Calculated properties

We ran rMS-RPBEl on TiSe2 in Pbcn, #60 and found that its V/N is 22.4 Å³ per atom. When TiSe2 (P-3m1) is measured, the volume is 21.60 Å³/atom (diffraction).
When Nb2ZrTiN4 in P3m1, #156 is calculated with vdW-DF3-opt2, the V/N is 10.6 Å³ per atom.
We ran PBEsol0+SOC on GaP in P4_2/mnm, #136 and found that its V/N is 21.0 Å³ per atom. In experiments on GaP (F-43m), the volume is 20.24 Å³/atom (diffraction).
We ran SevenNet-0 (machine-learned potential) on NiGaO3 in P6_3/mmc, #194 and found that its V/N is 10.4 Å³ per atom.
When Ba2SeH2 in P-3m1, #164 is calculated with r2SCAN+D4, the V/N is 27.1 Å³ per atom.
We ran SevenNet-0 (machine-learned potential) on Ba2Sr4ZrO8 in I4/mmm, #139 and found that its V/N is 19.1 Å³ per atom.
We ran PET-MAD-S 1.6 (machine-learned potential) on LiScSTe in P3m1, #156 and found that its V/N is 23.9 Å³ per atom.
We ran PET-OMAD-S (machine-learned potential) on Zn2CdHgS3Se in Pm, #6 (-2.4% isotropic strain within the (001) plane) and found that its V/N is 22.1 Å³ per atom.
When Ti4SnPN2 in P-6m2, #187 is calculated with DFT-PBEsol, the V/N is 12.9 Å³ per atom.
When Pd2Au in I4/mmm, #139 is calculated with OFR2, the V/N is 15.4 Å³ per atom.
We ran DFT (r2SCAN) on Ag2ZrP2 in P-3m1, #164 and found that its V/N is 18.5 Å³ per atom.
We ran hybrid DFT (HSE06) on IrCd2 in Fm-3m, #225 and found that its V/N is 21.4 Å³ per atom.
We ran hybrid DFT (HSE06) on NbVW2 in F-43m, #216 and found that its V/N is 15.5 Å³ per atom.
We ran DFT-PBEsol on TlNbO4 in P2/c and found that its V/N is 12.8 Å³ per atom.
We ran r2SCAN-L on KAg2SbSe4 in I-42m, #121 (+1% isotropic strain within the (100) plane) and found that its V/N is 29.2 Å³ per atom.
We ran MS-B86bl on SrNiSi in P4/nmm and found that its V/N is 23.9 Å³ per atom.
When A15 V3Ga in Pm-3n is calculated with mBEEF, the V/N is 13.3 Å³ per atom.
When YNi4Al in Cmmm, #65 is calculated with GAM, the V/N is 14.4 Å³ per atom.
When perovskite KMgF3 in Pm-3m is calculated with AFQMC, the V/N is 12.7 Å³ per atom. Experiment gives it a volume of 12.67 Å³/atom (diffraction).
We ran hybrid DFT (HSE06) on RbPSSe2 in Immm, #71 and found that its V/N is 32.6 Å³ per atom.
We ran hybrid DFT (HSE06) on Mn7Pd in Im-3m, #229 and found that its V/N is 17.0 Å³ per atom.
We ran r2SCAN+rVV10 on CaCo2SiSb in I4mm, #107 and found that its V/N is 16.8 Å³ per atom.
We ran r2SCAN+SOC on Zr4CuPdAs6 in I-42m, #121 and found that its V/N is 18.7 Å³ per atom.
We ran MACE-MPA-0 (machine-learned potential) on PbSc2HfO6 in R3, #146 and found that its V/N is 13.4 Å³ per atom.
When InGa2Al3Sb6 in P3m1 (at 4 GPa) is calculated with BEEF-vdW, the V/N is 29.3 Å³ per atom.
We ran HISS+SOC on PbSi2Ge3 in P3m1, #156 and found that its V/N is 23.8 Å³ per atom.
We ran optB88-vdW on HfZrS3Te in P3m1, #156 (+1.5% isotropic strain within the (0001) plane) and found that its V/N is 25.1 Å³ per atom.
We ran DFT (r2SCAN) on NaYO2 in P6_3/mmc, #194 (uniaxial strain ε = -1% along [11-20]) and found that its V/N is 13.9 Å³ per atom. In the lab, unstrained NaYO2 (C2/c) shows a volume of 13.62 Å³/atom (diffraction).
When MgWRh2 in P4/mmm is calculated with PET-OMat-S (machine-learned potential), the V/N is 15.1 Å³ per atom.
When MnMoAl in P4/nmm, #129 is calculated with HSE12, the V/N is 13.4 Å³ per atom.
We ran DFT (r2SCAN) on BaCdOPo in P6_3mc, #186 (+1.5% isotropic strain within the (10-10) plane) and found that its V/N is 30.2 Å³ per atom.
We ran MACE-MPA-0 (machine-learned potential) on VPt2 in Cmcm, #63 and found that its V/N is 14.8 Å³ per atom. Experimentally, VPt2 (Immm) has a volume of 14.39 Å³/atom (diffraction).